Calculated properties

Q: What does DFT (r2SCAN) give for Fe13Ga3 in Amm2?
A: The heat of formation is -0.1 eV/atom.

Task: estimate the hybrid DFT (HSE06) result for the (010) face of Cs2SrZn2S4 in C2/m (8.1 Å slab).
Answer: computed direct band gap 2.564 eV

Task: estimate the AM05 result for SrCaGe in P-62m (remark: doubtful: it includes the strain energy of another functional's geometry).
Answer: heat of formation -0.6 eV/atom

Task: estimate the DFT (r2SCAN) result for the (10-10) face of Sc3Pt2Ag3 in P-62m (12.5 Å slab).
Answer: average nearest-neighbour interatomic distance 2.721 angstrom, slab thickness d between the centres of the outermost atoms 10.82 angstrom and shortest interatomic distance d_min 2.626 angstrom

Q: What does r2SCAN+D3(BJ) give for C_Si (site 2 of 4) in HfTi4Mo3Si8 in Pmm2 (substituted fraction x = 1/16) (remark: doubtful: it includes the strain energy of another functional's geometry)?
A: The substitution energy E_sub is 0.9 eV.

Task: estimate the r2SCAN+rVV10 result for an atomically thin sheet of Hf2VS6 in R-3 (2L).
Answer: vacuum work function 6.3 eV

Q: What does PET-MAD-S 1.6 (machine-learned potential) give for Pd3Cd in P6_3/mmc?
A: The heat of formation is -0.3 eV/atom.

Task: estimate the DFT (r2SCAN) result for the (110) surface of NiZnAl4 in I41/amd (6.1 Å film).
Answer: vacuum work function 4.6 eV

Task: estimate the vdW-DF2 result for a neutral Al-on-Ti antisite (6-fold site) in Hf2Ti3Al2C3 in R-3m (40-atom cell, from the pure elements) (remark: doubtful: it includes the strain energy of another functional's geometry).
Answer: E_f 2.7 eV

Q: What does DFT (LDA) give for Ag2CuSnSe4 in I-42m?
A: The D(E) averaged from about 0.4 eV below to about 0.4 eV above EF is 0.483 states/eV per atom.

Task: estimate the HISS result for the (100) surface of RbCl2 in I4/mmm (4.5 Å film).
Answer: electron affinity 2.9 eV

Task: estimate the r2SCAN+D3(BJ) result for β-vanadium(V) oxide in P2_1/m.
Answer: atomic volume 11 Å3/atom
As measured, V2O5 (Pmmn) has a volume of 12.65 Å³/atom (diffraction).

Q: What does DFT (LDA) give for the (11-20) surface of PtSeTe in P3m1 (9.9 Å film)?
A: The vacuum work function is 5.0 eV.

Q: What does DFT (r2SCAN) give for the (110) face of Hf2TiNi in P4/mmm (6.6 Å slab)?
A: The average nearest-neighbour interatomic distance is 2.695 angstrom, the slab thickness d between the centres of the outermost atoms is 4.390 angstrom and the shortest interatomic distance d_min is 2.597 angstrom.

Q: What does DFT (LDA) give for Pb substituting for Lu in zircon-type LuVO4 in I41/amd (1 in 6)?
A: The computed largest energy gap near the Fermi level is 1.599 eV and the computed energy gap between occupied and unoccupied states is 0.000 eV.
Experiment gives undoped LuVO4 (I41/amd) a band gap of 3.87 eV (luminescence excitation spectra).

Task: estimate the vdW-DF-cx result for the (001) face of Ag4Cu3 in C2/m (15.1 Å slab).
Answer: D(E) averaged from about 0.2 eV below to about 0.2 eV above EF 0.300 states/eV per atom

Q: What does hybrid DFT (HSE06) give for the (100) face of Zn2GaPN4 in I-4 (6.7 Å slab) (remark: doubtful: the cell's symmetry or starting geometry may have kept it from a lower structure)?
A: The computed direct band gap is 1.396 eV.

Task: estimate the hybrid DFT (HSE06) result for the (10-10) face of CaCuIn in P-62m (19.1 Å slab).
Answer: computed bandgap 0.0 eV

Q: What does hybrid DFT (HSE06) give for the (110) face of Ti4TaRu5 in P4/mmm (6.5 Å slab)?
A: The vacuum work function is 4.6 eV.

Task: estimate the DFT (r2SCAN) result for the (10-10) surface of Ti3Mo3Al2 in R32 (10.2 Å film).
Answer: average nearest-neighbour interatomic distance 2.546 angstrom, slab thickness d between the centres of the outermost atoms 8.834 angstrom and shortest interatomic distance d_min 2.450 angstrom

Q: What does DFT (PBEsol) give for Y8ZnAl2 in C2/m?
A: The atomic volume is 27 Å3/atom.

Task: estimate the hybrid DFT (HSE06) result for neutral Vac_Zr (site 1 of 2) in Zr3V2C5 in R-3m (supercell size: 40 atoms).
Answer: D(E) averaged from about 0.4 eV below to about 0.4 eV above EF 0.273 states/eV per atom

Task: estimate the DFT (r2SCAN) result for Zr2Ti3V3N4 in Pm.
Answer: D(E) averaged from about 0.4 eV below to about 0.4 eV above EF 0.593 states/eV per atom

Task: estimate the DFT (r2SCAN) result for the (100) face of K2CdSnS4 in C2 (14.2 Å slab).
Answer: specific surface energy 0.3 J/m2